{"compound": "Ge5 Si6 Sn1", "space_group": "P3m1, no. 156", "system": "point defect Al_Si (site 3 of 6), dopant: Al, 16.7%", "method": "PBEsol", "average DOS within approximately ±0.4 eV of the Fermi level [states/eV per atom]": 0.148}
{"compound": "C1 Ge1 Nb1 Si1", "space_group": "P3m1, no. 156", "system": "(11-20)-oriented surface, 5.5 Å slab", "method": "PW91", "remark": "doubtful: it includes the strain energy of another functional's geometry", "specific surface energy [J/m²]": 1.11}
{"compound": "ordered Mg0.5Zn0.5F2", "space_group": "I4_1md, no. 109", "method": "HSE06@PBE", "computed electronic band gap [eV]": 7.25}
{"compound": "Si3CO8", "space_group": "C2", "system": "neutral H interstitial, 24-atom cell", "method": "PBEsol", "largest host-atom relaxation distance [angstrom]": 0.955}
{"compound": "As2 Te3", "space_group": "C2/m, no. 12", "system": "point defect O_As (6-fold site), dopant: O, 8.33%", "method": "revPBE+D3(BJ)", "computed E_gap (HOMO-LUMO) [eV]": 0.000}
{"compound": "In2GaP3", "space_group": "I-4m2", "system": "(100) surface, 6.1 Å film", "method": "PBE+D3", "IP [eV]": 5.12}
{"compound": "Cs2ScAgCl6", "space_group": "Fm-3m", "system": "neutral Ag-on-Cs antisite, 30-atom cell, from the pure elements", "method": "PBEsol", "defect formation energy [eV]": 4.28}
{"compound": "ScGa3O6", "space_group": "R-3", "method": "MACE-MPA-0+D3(BJ) (machine-learned potential)", "K_0 [GPa]": 160}
{"compound": "TiNiS2", "space_group": "Imm2", "system": "(010) surface, 5.6 Å film", "method": "r²SCAN", "remark": "doubtful: it includes the strain energy of another functional's geometry", "specific surface energy [J/m²]": 1.83}
{"compound": "zinc blende AlP", "space_group": "F-43m, no. 216", "system": "(110)-oriented surface, 11.7 Å slab", "method": "PBE+D3", "computed min. direct gap [eV]": 1.718, "expt.": "bulk AlP (F-43m): smallest direct gap = 3.62 eV (experimental value from Madelung's handbook)"}
{"compound": "As2 Ga2 In3 P3", "space_group": "Cm, no. 8", "system": "point defect P_As^{0} (site 1 of 2), supercell size: 30 atoms, reference: pure elements", "method": "PBEsol", "remark": "doubtful: it includes the strain energy of another functional's geometry", "defect formation energy [eV]": -0.02}
{"compound": "Mn1 Te2", "space_group": "Pa-3, no. 205", "method": "PET-OMat-S (machine-learned potential)", "average volume per atom [Å³/atom]": 21.4}
{"compound": "wurtzite SiC", "system": "point defect C_Si^{0}, 36 atoms/cell", "method": "PBEsol", "computed maximum gap around the Fermi energy [eV]": 2.118, "computed E_gap (HOMO-LUMO) [eV]": 2.118, "expt.": "undoped SiC (2H, P63mc): band gap = 3.3 eV (indirect)"}
{"compound": "H1 In1 O2", "space_group": "Pmn2_1, no. 31", "system": "(100)-oriented surface, 6.6 Å slab", "method": "PBEsol", "specific surface energy [J/m²]": 1.18}
{"compound": "C1 Ge6 Si1", "space_group": "P3m1, no. 156", "system": "(11-20)-oriented surface, 3.9 Å slab", "method": "PBE", "CBM depth below vacuum [eV]": 4.14}
{"compound": "Ge1 Sb2 Se4", "space_group": "R-3m, no. 166", "system": "(11-20)-oriented surface, 9.7 Å slab", "method": "r²SCAN", "average DOS within approximately ±0.2 eV of the Fermi level [states/eV per atom]": 0.267}